Experiment gives unstrained S1 Zr1 (P4/nmm) a volume of 19.88 Å³/atom (diffraction). With SevenNet-l3i5 (machine-learned potential), we obtain for S1 Zr1 in P4/nmm, tetragonal (under biaxial strain of -2.25% in the (001) plane) a volume of 17.8 Å³ per atom.
Experiment gives unstrained BaS (Fm-3m) a volume of 32.58 Å³/atom (diffraction). Calculations on B1 BaS (+1% uniaxial deformation along [110]) with PET-OMAD-S (machine-learned potential) yield a volume of 32.1 Å³ per atom.
Experimentally, Li1 Zn1 (Fd-3m) has a volume of 15.14 Å³/atom (diffraction). Calculations on Li1 Zn1 in P4$_{2}$/mmc, tetragonal with PBEsol yield a volume of 14.1 Å³ per atom.
Calculations on YGaN2 in P4/mmm (at 3 GPa) with rSCAN yield a volume of 12.2 Å³ per atom.
Calculations on Al1 C4 Sn1 Ta6 in P-6m2, hexagonal with PET-OMAD-S (machine-learned potential) yield a volume of 13.5 Å³ per atom.
When unstrained BaTiO3 (P4mm) is measured, the volume is 12.81 Å³/atom (298 K, diffraction). Calculations on tetragonal BaTiO$_{3}$ in P4mm, tetragonal (under biaxial strain of -2% in the (110) plane) with PBEsol yield a volume of 12.4 Å³ per atom.
Calculations on ordered In$_{0.25}$Ga$_{0.75}$Se$_{0.75}$S$_{0.25}$ in P3m1, trigonal (under biaxial strain of +1.5% in the (0001) plane) with PET-OMAD-S+D3(BJ) (machine-learned potential) yield a volume of 23.7 Å³ per atom.
Calculations on As2 O1 Si2 in Cmc2$_{1}$, orthorhombic with SevenNet-0+D3(BJ) (machine-learned potential) (remark: doubtful: it relaxed to a cell whose proportions differ from the given one's by over 8%) yield a volume of 20.2 Å³ per atom.
Calculations on Al1 N2 Y1 in P3m1, trigonal with PET-OMat-S+D3(BJ) (machine-learned potential) yield a volume of 14.0 Å³ per atom.
Calculations on ordered Cd$_{0.5}$Hg$_{0.5}$S in P3m1, trigonal with SevenNet-l3i5 (machine-learned potential) yield a volume of 26.7 Å³ per atom.
In the lab, Te (P3121) shows a volume of 33.99 Å³/atom (diffraction). With LDA, we obtain for Te in Pm-3m a volume of 30.7 Å³ per atom.
With PET-OMat-S (machine-learned potential), we obtain for TiNiSi2 in P4/mmm (-2% biaxial strain in the (001) plane) a volume of 12.6 Å³ per atom.